tetragonal Ru₂ZrSb (ruthenium zirconium antimonide) in #139
functional: r²SCAN
maximum magnetic moment on an individual atom: 0.53 Bohr magnetons
magnetization: 0.17 T
absolute DOS spin polarization at EF: 100 %
energy gain of the FM state over the most stable alternative spin configuration: 3 meV per magnetic atom

CrVCl4 in C2/c
functional: PBE+U
maximum magnetic moment on an individual atom: 3.46 Bohr magnetons
magnetization: 0.00 T
energy gain of the FM state over the most stable alternative spin configuration: -12 meV per magnetic atom

orthorhombic CoMnO₂ (cobalt manganese oxide) in #26
functional: r²SCAN+U
maximum magnetic moment on an individual atom: 4.01 Bohr magnetons
magnetization: 0.46 T
energy gain of the FM state over the most stable alternative spin configuration: -111 meV per magnetic atom

Ca₃Fe₂O₁₂Si₃ garnet
functional: r²SCAN+U
maximum magnetic moment on an individual atom: 4.07 Bohr magnetons
magnetization: 0.00 T
energy gain of the FM state over the most stable alternative spin configuration: -6 meV per magnetic atom

orthorhombic CoO₄Sb in #35
functional: r²SCAN+U
maximum magnetic moment on an individual atom: 3.03 Bohr magnetons

orthorhombic BaFeO₃ (barium iron oxide) in #58
functional: r²SCAN+U
maximum magnetic moment on an individual atom: 1.81 Bohr magnetons
magnetization: 0.00 T
energy gain of the FM state over the most stable alternative spin configuration: -39 meV per magnetic atom
experiment: BaFeO3 (cubic perovskite, Pm-3m): saturation moment per atom = 0.7 μB (powder, in a saturating field, magnetisation)

hexagonal barium vanadium sulfide in #194
functional: r²SCAN
maximum magnetic moment on an individual atom: 1.12 Bohr magnetons
magnetization: 0.10 T
absolute DOS spin polarization at EF: 97 %
energy gain of the FM state over the most stable alternative spin configuration: 9 meV per magnetic atom

orthorhombic Ca₅LaAu₂ intermetallic in #26
functional: r²SCAN
maximum magnetic moment on an individual atom: 0.18 Bohr magnetons
magnetization: 0.05 T
absolute DOS spin polarization at EF: 6 %
energy gain of the FM state over the most stable alternative spin configuration: 15 meV per magnetic atom

cubic Cs₂FeBr₆ (cesium iron bromide) in #225
functional: r²SCAN+rVV10
maximum magnetic moment on an individual atom: 3.60 Bohr magnetons
magnetization: 0.16 T
absolute DOS spin polarization at EF: 100 %
energy gain of the FM state over the most stable alternative spin configuration: 32 meV per magnetic atom

trigonal Ba₂MnTcO₆ (barium manganese technetium oxide) in #164
functional: r²SCAN
maximum magnetic moment on an individual atom: 2.42 Bohr magnetons
magnetization: 0.00 T
energy gain of the FM state over the most stable alternative spin configuration: -261 meV per magnetic atom

cubic MnFe₂Co intermetallic in #216
functional: GGA-PBE
maximum magnetic moment on an individual atom: 2.56 Bohr magnetons
magnetization: 2.05 T
absolute DOS spin polarization at EF: 74 %
energy gain of the FM state over the most stable alternative spin configuration: 91 meV per magnetic atom

hexagonal AcMnGe (actinium manganese germanide) in #194
functional: r²SCAN
maximum magnetic moment on an individual atom: 3.90 Bohr magnetons
magnetization: 0.00 T
absolute DOS spin polarization at EF: 0.0 %
energy gain of the FM state over the most stable alternative spin configuration: -70 meV per magnetic atom